DFT results

- hexagonal titanium(III) nitride [P6̄m2], using the MoN cell parameters: r²SCAN+rVV10 density of states within about 0.2 eV of the Fermi energy 0.251 states/eV per atom, average band velocity magnitude at E_F 3.539 10⁵ m/s, near-E_F spin polarization 4.01 %, maximum local spin moment 0.604 μB
- Sr2BeSb2 [Cmc21]: r²SCAN (remark: without LO-TO splitting) maximum zone-center phonon frequency (no LO-TO splitting) 485 cm⁻¹
- trigonal CdHg₅Se₃Te₃ [P3m1]: Stillinger-Weber (force field) (remark: without LO-TO splitting) maximum zone-center phonon frequency (no LO-TO splitting) 207 cm⁻¹
- tetragonal ordered NaAl₀.₅Ga₀.₅Se₂ [I4̄2m]: WC (remark: doubtful: it includes the strain energy of another functional's geometry) excess enthalpy over a mechanical mixture of I4/mcm NaAlSe₂ and I4/mcm NaGaSe₂ 1.081 meV per atom
- orthorhombic ordered Ba₀.₅Sr₀.₅O₂ [Cmmm], (100)-plane biaxial strain: -0.5%: r²SCAN (remark: doubtful: two programs disagree under PBEsol) low-frequency dielectric constant 18
- monoclinic Ba₃In₂As₃P [C2], 2 GPa: PBEsol (remark: without LO-TO splitting) maximum zone-center phonon frequency (no LO-TO splitting) 310 cm⁻¹
- tetragonal copper thallium gallium sulfide (Cu₂TlGaS₄) [I4̄]: PBEsol (remark: without LO-TO splitting) maximum zone-center phonon frequency (no LO-TO splitting) 324 cm⁻¹
- anatase hafnium(IV) oxide [I4₁/amd], 3 GPa: r²SCAN ΔV/V -1.460 %
- tetragonal ordered Ba₀.₅Sr₀.₅In [P4/mmm]: rSCAN (remark: doubtful: it includes the strain energy of another functional's geometry) E_f -0.5 eV/atom
- orthorhombic carborundum [Imm2], (100)-plane biaxial strain: -0.8%: evGW0@r²SCAN calculated minimum vertical band gap 2.471 eV; vs observed: unstrained SiC (3C, F-43m): smallest direct gap = 6.0 eV (298 K)
- tetragonal barium vanadium nickel arsenide (BaVNiAs₂) [I4̄m2]: PBEsol (remark: without LO-TO splitting) maximum zone-center phonon frequency (no LO-TO splitting) 320 cm⁻¹
- orthorhombic manganese palladium platinum oxide (MnPd₂PtO₆) [Cmmm], (001)-plane biaxial strain: +0.75%: HSE06 maximum local spin moment 4.454 μB, total energy per atom referenced to zero strain 1.631 meV per atom, mean in-plane stress σ_∥ (positive = tensile) 3.109 GPa
- monoclinic BaCd₂C₃N₆ [C2/m]: PBEsol polycrystalline longitudinal sound velocity 4.812 km s⁻¹, v_t (polycrystal) 2.106 km s⁻¹, Debye temperature (elastic) 288.2 K
- orthorhombic titanium selenide (Ti₃Se) [Cmcm]: SevenNet-0 (machine-learned potential) (remark: doubtful: it relaxed to a cell whose proportions differ from the given one's by over 8%) E_f -0.7 eV/atom
- rhombohedral zirconium tin telluride (ZrSn₂Te₆) [R3̄]: HSE06+D3(BJ) E_f -0.4 eV/atom
- orthorhombic SnGe₂N₄ [Imma]: PET-OMat-S (machine-learned potential) wavenumber of the lowest-lying optical phonon at the Brillouin zone centre (negative if imaginary) 104.8 cm⁻¹, κ_l,avg (300 K) 20.96 W/(m K), κ_l,avg (300 K, no isotope scattering) 21.91 W/(m K)
- CrC [Fm-3m], +1.6% biaxial strain in the (110) plane: r²SCAN net spin moment 0.9 μ_B/atom
- PdNiO2 [R-3m], +1% biaxial strain in the (0001) plane: WC atomic volume 11 Å^3/atom
- trigonal ordered In₀.₇₅Ga₀.₂₅Sb₀.₅As₀.₅ [P3m1]: PET-MAD-S 1.6 (machine-learned potential) elastic modulus C44 20.76 GPa, Hill-averaged Poisson ratio 0.292, estimated Vickers hardness (empirical correlation) 3.600 GPa, polycrystalline longitudinal sound velocity 3.824 km s⁻¹, v_t (polycrystal) 2.073 km s⁻¹, Debye temperature (elastic) 221.1 K
- hexagonal calcium rhodium gallium germanide (CaRh₃GaGe) [P6̄m2]: PET-MAD-S 1.6 (machine-learned potential) Hill-averaged shear modulus G_H 74.64 GPa, E_VRH 189.9 GPa, elastic modulus C11 214.1 GPa, elastic modulus C12 62.71 GPa, elastic modulus C13 112.0 GPa, elastic modulus C33 288.3 GPa
- KCsAl2Si2 [P4mm]: PBEsol atomic volume 27 Å^3/atom
- Cd3Hg2Se5 [R3m]: PBEsol wavenumber of the lowest-lying optical phonon at the Brillouin zone centre (negative if imaginary) 18.16 cm⁻¹
- monoclinic cadmium mercury zinc telluride (Cd₃HgZn₂Te₆) [Cm], (100)-plane biaxial strain: +3%: PBEsol (remark: without LO-TO splitting) maximum zone-center phonon frequency (no LO-TO splitting) 170 cm⁻¹
- tetragonal Cu-Ag-Sn compound CuAgSn [P4/nmm]: PET-OMat-S (machine-learned potential) elastic modulus C44 3.87 GPa, Hill-averaged Poisson ratio 0.418, polycrystalline longitudinal sound velocity 3.235 km s⁻¹, v_t (polycrystal) 1.216 km s⁻¹, Debye temperature (elastic) 150.7 K
- orthorhombic In₂Al₂N₃As [Cmm2]: MACE-MPA-0 (machine-learned potential) wavenumber of the lowest-lying optical phonon at the Brillouin zone centre (negative if imaginary) 92.11 cm⁻¹
- monoclinic PbP₂O₆ [C2/m]: HSEsol wavenumber of the lowest-lying optical phonon at the Brillouin zone centre (negative if imaginary) -520.3 cm⁻¹
- NbSnS2Se2 [P-3m1]: rVV10 atomic volume 23 Å^3/atom
- tetragonal titanium iridium ruthenium germanide (TiIrRuGe) [I4̄m2], using the TiIrCoGe cell parameters: PBEsol density of states within about 0.2 eV of the Fermi energy 0.419 states/eV per atom, average band velocity magnitude at E_F 5.793 10⁵ m/s
- InAl2GaAs2Sb2 [Pm]: HSE06 calculated bandgap 0.7 eV
- Ta [Im-3m], +1% uniaxial strain along [001]: HSE06 calculated bandgap 0.0 eV; vs observed: unstrained Ta (Im-3m): band gap = 0 eV (a metal, no gap)
- ZrTi2SnS8 [P2/m], +1.5% biaxial strain in the (001) plane: r²SCAN+D3(BJ) (remark: doubtful: the gap is so narrow that the bands may be crossed or inverted) calculated minimum vertical band gap 0.603 eV
- YLu3Ni4Sb4 [P-43m]: HSE06 (remark: doubtful: it includes the strain energy of another functional's geometry) excess enthalpy over a mechanical mixture of F4̄3m YNiSb and F4̄3m LuNiSb 1.429 meV per atom